First-principles data

| compound | symmetry | system | theory | remark | result | lab value |
|---|---|---|---|---|---|---|
| ZrNb2ReS8 | P3m1 | - | r2SCAN+D3(BJ) | - | density of states within about 0.4 eV of the Fermi energy 0.432 states/eV per atom; spin polarization near the Fermi level -19.55 %; max. atomic spin moment m$_{s}$ 0.482 Bohr magnetons | - |
| RhCu$_{5}$ | No. 65 | [100], [001] shear strain component = +1.8% | PET-MAD-S 1.6 (machine-learned potential) | without LO-TO splitting | highest Γ-point phonon frequency 250 1/cm | - |
| β-TaNO | No. 14 | -1% biaxial strain parallel to (001) | r²SCAN | - | strain energy 3.933 meV atom⁻¹; average of the two in-plane principal stresses (tension taken as positive) -5.983 GPa | - |
| Mo$_{3}$Ni$_{2}$ | No. 12 | in the Fe$_{3}$Ni$_{2}$ lattice | PBEsol | - | lowest zone-center optical phonon frequency (negative if imaginary) 125.7 1/cm | - |
| In$_{2}$Te$_{5}$ | No. 87 | -4.5% biaxial strain parallel to (001) | HSE12s | - | calculated E$_{g}$^dir 1.389 eV; strain energy 17.27 meV atom⁻¹; average of the two in-plane principal stresses (tension taken as positive) -2.085 GPa | - |
| Fe$_{4}$Co$_{2}$Al$_{3}$Si$_{3}$ | No. 44 | - | MACE-MPA-0 (machine-learned potential) | - | polycrystalline shear wave velocity 4.550 km s⁻¹; Debye temperature derived from elastic moduli 682.5 K | - |
| Zn5STe4 | I-4m2 | - | MS1 | - | formation energy per atom -0.5 eV per atom | - |
| Al2NP | Pmc21 | - | SevenNet-l3i5+D3(BJ) (machine-learned potential) | without LO-TO splitting | highest Γ-point phonon frequency 606 1/cm | - |
| LuAu$_{2}$GaS$_{4}$ | No. 82 | - | r²SCAN | - | direction-averaged hole mass m$_{h}$ (harmonic mean) 1.630 m₀ | - |
| CsBa$_{2}$O$_{6}$At | No. 148 | - | BEEF-vdW | without LO-TO splitting | highest Γ-point phonon frequency 597 1/cm | - |
| Fe$_{3}$Pb | No. 194 | - | r²SCAN | - | lowest zone-center optical phonon frequency (negative if imaginary) 72.97 1/cm | - |
| NbTi$_{3}$N$_{4}$ | No. 47 | - | r2SCAN+SOC | - | density of states within about 0.2 eV of the Fermi energy 0.399 states/eV per atom | - |
| TiAg$_{2}$ | No. 129 | - | PBEsol+DMFT | - | highest long-lived on-site d-electron moment in the paramagnetic (PM) phase 0.095 Bohr magnetons; maximum equal-time d-shell moment 1.674 Bohr magnetons; quasiparticle mass renormalization 1.134 | - |
| TiSn$_{3}$Se$_{8}$ | No. 10 | +2.4% axial strain in the [100] direction | r2SCAN+D3(BJ) | - | longest Se–neighbour distance in the first coordination sphere 2.770 angstrom; average transverse strain -0.804 % | - |
| Ca$_{2}$Ga$_{2}$S$_{5}$ | No. 164 | - | r2SCAN+D3(BJ) | - | direction-averaged hole mass m$_{h}$ (harmonic mean) 0.742 m₀ | - |
| AgNCO | No. 11 | +2% biaxial strain parallel to (001) | rVV10 | - | calculated bandgap energy 2.8 eV | - |
| InGa$_{3}$AlN$_{5}$ | No. 160 | - | r²SCAN | - | volumetric mass density 5.834 g/cc; nearest-neighbor distance averaged over all atoms 1.943 angstrom; unit cell dimension a 3.227 angstrom; lattice constant c 39.87 angstrom; N-site bond length averaged over the 4 nearest neighbours 1.984 angstrom | - |
| BaPdCuGa | R3m | - | rev-vdW-DF2 | - | incompressibility 54 GPa | - |
| BaEu4Na | P4/mmm | - | PBEsol | - | magnetization M 5.2 μB per atom | - |
| Nb$_{5}$Ru | No. 123 | - | r2SCAN+SOC | - | density of states within about 0.2 eV of the Fermi energy 0.768 states/eV per atom | - |
| Ag$_{2}$HgSnS$_{2}$Te$_{2}$ | No. 5 | - | r²SCAN | - | Γ-point frequency of the computational cell's topmost phonon branch 316.7 1/cm | - |
| CdZn$_{3}$Se$_{4}$ | No. 160 | - | r²SCAN | without LO-TO splitting | highest Γ-point phonon frequency 236 1/cm | - |
| Nb$_{3}$Si$_{5}$As | No. 5 | - | HSE06 | without LO-TO splitting | highest Γ-point phonon frequency 409 1/cm | - |
| AgHg2GaTe4 | I-42m | -1.2% biaxial strain in the (001) plane | PBEsol+D3 | - | cell volume per atom 31 Å³ per atom | - |
| Au2Cu2SnBi | I4mm | - | r²SCAN | without LO-TO splitting | highest Γ-point phonon frequency 181 1/cm | - |
| RuGe | No. 191 | - | r²SCAN | - | lowest zone-center optical phonon frequency (negative if imaginary) -177.3 1/cm | - |
| NbPt2 | Immm | - | r2SCAN+SOC | - | cell volume per atom 16 Å³ per atom | volume = 15.60 Å³/atom (diffraction) |
| CdAlNO | No. 26 | in the ZnAlNO lattice | HSE06 | - | calculated E$_{g}$^dir 3.344 eV | - |
| ScAgZnAl | No. 216 | +1% biaxial strain parallel to (001) | HSE06 | without LO-TO splitting | highest Γ-point phonon frequency 242 1/cm | - |
| MoIr$_{2}$Ga | No. 123 | - | PBEsol | - | cell volume per atom 14 Å³ per atom | - |
| Sr$_{2}$BiSbO$_{6}$ | No. 148 | at 8 GPa | PBEsol | - | lowest zone-center optical phonon frequency (negative if imaginary) 68.14 1/cm; relative permittivity ε$_{r}$ (electronic contribution, averaged over directions) 5.052; zero-frequency electronic refractive index (directional average) 2.248; birefringence (n$_{e}$ − n$_{o}$) -0.106 | - |
| Al$_{2}$Zr$_{2}$Zn | No. 139 | - | LDA | - | formation energy per atom -0.3 eV per atom | - |